Task: estimate the r²SCAN+SOC result for Cs$_6$Au$_4$BrCl [I4/mmm, #139].
Answer: mean atomic volume 38.7 Å3/atom

Q: What does r2SCAN meta-GGA give for the vanadium lead oxide VPbO$_2$ [R-3m, #166] (+2% uniaxial strain along [1-100])?
A: The mean atomic volume is 14.4 Å3/atom.

Task: estimate the r2SCAN meta-GGA result for the zirconium titanium bismuth antimonide Zr$_3$TiBi$_2$Sb$_2$ [P3m1, #156].
Answer: mean atomic volume 24.9 Å3/atom

Q: What does r2SCAN meta-GGA give for intermetallic SrMgTiPt$_2$ [I-4m2, #119]?
A: The mean atomic volume is 21.1 Å3/atom.

Q: What does DFT (PBEsol) give for CdMgZnSSe$_2$ [Cc, #9] (-0.75% uniaxial strain along [010])?
A: The mean atomic volume is 24.2 Å3/atom.

Q: What does PET-OMat-S+D3(BJ) (machine-learned potential) give for CdZn2SeTe2 [P3m1]?
A: The mean atomic volume is 28.4 Å3/atom.

Task: estimate the HSE06 hybrid DFT result for GeSnSTe [C2/m, #12].
Answer: mean atomic volume 25.8 Å3/atom

Q: What does r²SCAN-L give for the vanadium selenide VSe [P6$_3$/mmc, #194] (-2% uniaxial strain along [0001]) (remark: not the ground state)?
A: The mean atomic volume is 18.6 Å3/atom.
When unstrained VSe (P63/mmc) is measured, the volume is 16.59 Å³/atom (diffraction).

Task: estimate the HSE06 hybrid DFT result for CsAgH2I4 [I422].
Answer: mean atomic volume 35.5 Å3/atom

Task: estimate the rMS-RPBEl result for intermetallic LaScPt$_2$Zn [I-4m2, #119].
Answer: mean atomic volume 20.9 Å3/atom

Task: estimate the r2SCAN meta-GGA result for intermetallic Sc$_3$Ir$_2$Zn [P4/mmm, #123].
Answer: mean atomic volume 17.2 Å3/atom

Task: estimate the r2SCAN meta-GGA result for SrCaSn$_2$TeS$_3$ [Pm, #6].
Answer: mean atomic volume 28.8 Å3/atom

Task: estimate the MACE-MPA-0 (machine-learned potential) result for intermetallic VAl$_3$ [Pm-3m, #221] (at 12 GPa).
Answer: mean atomic volume 13.6 Å3/atom

Q: What does r²SCAN+SOC give for intermetallic NbPt$_2$ [Immm, #71] (+0.8% biaxial strain in the (001) plane)?
A: The mean atomic volume is 15.9 Å3/atom.
When unstrained NbPt2 (Immm) is measured, the volume is 15.60 Å³/atom (diffraction).

Task: estimate the r2SCAN meta-GGA result for the lanthanum gold antimonide LaAu$_4$Sb [F-43m, #216].
Answer: mean atomic volume 21.8 Å3/atom

Q: What does DFT (PBEsol) give for NaO$_4$Cl [I-42m, #121]?
A: The mean atomic volume is 13.3 Å3/atom.
In the lab, NaO4Cl (Cmcm) shows a volume of 13.58 Å³/atom (diffraction).

Task: estimate the vdW-DF-C09 result for intermetallic InCu$_3$ [P-6m2, #187].
Answer: mean atomic volume 14.4 Å3/atom

Task: estimate the optPBE-vdW result for intermetallic LaYPtPd [Amm2, #38].
Answer: mean atomic volume 24.2 Å3/atom

Task: estimate the DFT (PBEsol) result for intermetallic Pt$_8$Co$_2$ZnHg [I4/mmm, #139].
Answer: mean atomic volume 14.5 Å3/atom

Task: estimate the MACE-MPA-0 (machine-learned potential) result for InP$_2$O$_4$Br [P4/mmm, #123].
Answer: mean atomic volume 13.2 Å3/atom

Q: What does r²SCAN-L give for Pt₂RuIrO₈ [Immm] (remark: doubtful)?
A: The mean atomic volume is 11.0 Å3/atom.

Q: What does BEEF-vdW give for CsLiGeF$_6$ [P312, #149] (+1.5% biaxial strain in the (0001) plane)?
A: The mean atomic volume is 18.2 Å3/atom.

Task: estimate the r2SCAN meta-GGA result for intermetallic SrAgZn$_2$Sn [Imm2, #44].
Answer: mean atomic volume 22.6 Å3/atom

Q: What does PET-OMat-S (machine-learned potential) give for the ruthenium rhodium lead oxide RuRhPbO$_6$ [P312, #149] (at 8 GPa)?
A: The mean atomic volume is 12.3 Å3/atom.

Q: What does r2SCAN meta-GGA give for ZnAlPTe [R3m, #160]?
A: The mean atomic volume is 24.1 Å3/atom.

Q: What does DFT (PBEsol) give for Sr2AlNbO6 [Fm-3m] (+1% biaxial strain in the (110) plane)?
A: The mean atomic volume is 11.9 Å3/atom.

Task: estimate the r2SCAN meta-GGA result for PbBiF5 [C2/c].
Answer: mean atomic volume 21.0 Å3/atom

Task: estimate the r2SCAN meta-GGA result for the barium cadmium tin telluride BaCdSn$_2$Te$_4$ [P2/m, #10].
Answer: mean atomic volume 34.4 Å3/atom

Q: What does SOGGA give for In2Al2PAs3 [P3m1]?
A: The mean atomic volume is 24.5 Å3/atom.

Q: What does r²SCAN+SOC give for the cesium yttrium cadmium chloride CsYCdCl$_6$ [P312, #149]?
A: The mean atomic volume is 35.5 Å3/atom.

Task: estimate the SCAN result for the scandium aluminum nitride Sc$_2$AlN$_3$ [P-3m1, #164].
Answer: mean atomic volume 10.3 Å3/atom

Q: What does TM give for InB$_3$Sb$_2$As$_2$ [Amm2, #38] (-3% biaxial strain in the (001) plane) (remark: doubtful: it relaxed to a cell whose proportions differ from the given one's by over 8%)?
A: The mean atomic volume is 18.0 Å3/atom.